Benchmark for RbBe2B2O4(BO3) (Pmn21)

### Volume
| source | value | notes |
|---|---|---|
| experiment | 11.51 Å³/atom | 293 K, diffraction |
| r2SCAN | 11.51 Å³/atom | calculated |